Simulation summary

rhombohedral TaNb₂WO₆ (No. 146) by PET-MAD-S 1.6 (machine-learned potential) → atomic volume 11.4 A^3/atom
tetragonal In₃AlP₄ (No. 121) by r²SCAN → atomic volume 24.3 A^3/atom
SnSi3 (Cmcm), -0.75% biaxial strain in the (100) plane by AM05 → atomic volume 23.0 A^3/atom
cubic VMo₃ (No. 225) by LDA → atomic volume 14.5 A^3/atom
hexagonal Mn₂N (No. 194), ε_biax = +3.6% in the (0001) plane by vdW-DF-cx → atomic volume 9.0 A^3/atom
N2IBrCl2 (P-1) by HSE06+D3(BJ) → atomic volume 29.5 A^3/atom
tetragonal Cs₃AuCl₂ (No. 139) by GGA-PBEsol → atomic volume 42.2 A^3/atom
cubic LiAg₃HfSe₄ (No. 215) by SevenNet-l3i5+D3(BJ) (machine-learned potential) → atomic volume 25.0 A^3/atom
tetragonal Sc₄Ti₂MgZnN₂ (No. 139) by r²SCAN → atomic volume 16.3 A^3/atom
orthorhombic Cd₄SeTe₃ (No. 25) by LDA+U → atomic volume 31.6 A^3/atom
orthorhombic Ta₃W₆NbMo₂ (No. 71) by HSE → atomic volume 16.3 A^3/atom
trigonal GeSi₂ (No. 164), ε_biax = +1% in the (0001) plane by MACE-MPA-0 (machine-learned potential) → atomic volume 21.6 A^3/atom
trigonal LiIrTe₂ (No. 164) by r2SCAN+SOC → atomic volume 22.1 A^3/atom
hexagonal Hf₆NiGe₂ (No. 189), -0.5% [0001] uniaxial strain by PET-OMAD-S (machine-learned potential) → atomic volume 18.5 A^3/atom
hexagonal Ni₃Sn (No. 194), ε_biax = -0.8% in the (101̄0) plane by r2SCAN+rVV10 → atomic volume 12.3 A^3/atom [measured: unstrained Ni3Sn (P63/mmc): volume = 12.89 Å³/atom (diffraction)]
MgZn2WAs4 (I-42m) by vdW-DF2 → atomic volume 26.5 A^3/atom
rhombohedral Zr₂Pt₂GeSn (No. 160) by PET-MAD-S 1.6 (machine-learned potential) → atomic volume 20.6 A^3/atom
tetragonal Ti₂ZrVGe₂ (No. 115), ε_biax = -1.5% in the (001) plane by GGA-PBEsol → atomic volume 16.0 A^3/atom
tetragonal Ba₂SrMgAg₂ (No. 139) by r²SCAN → atomic volume 34.9 A^3/atom
bcc In by LDA → atomic volume 24.9 A^3/atom [measured: In (I4/mmm): volume = 25.49 Å³/atom (diffraction)]
hexagonal NaBeSb (No. 187) by r²SCAN → atomic volume 23.7 A^3/atom [measured: NaBeSb (P63/mmc): volume = 23.10 Å³/atom (diffraction)]
Mo6ZnSi (Pm-3) by TPSS → atomic volume 14.8 A^3/atom
cubic Mg₂Si, ε_biax = -2% in the (111) plane by r²SCAN → atomic volume 20.4 A^3/atom [measured: unstrained Mg2Si (Fm-3m): volume = 21.34 Å³/atom (diffraction)]
tetragonal AgMgSn (No. 107) by r²SCAN → atomic volume 21.2 A^3/atom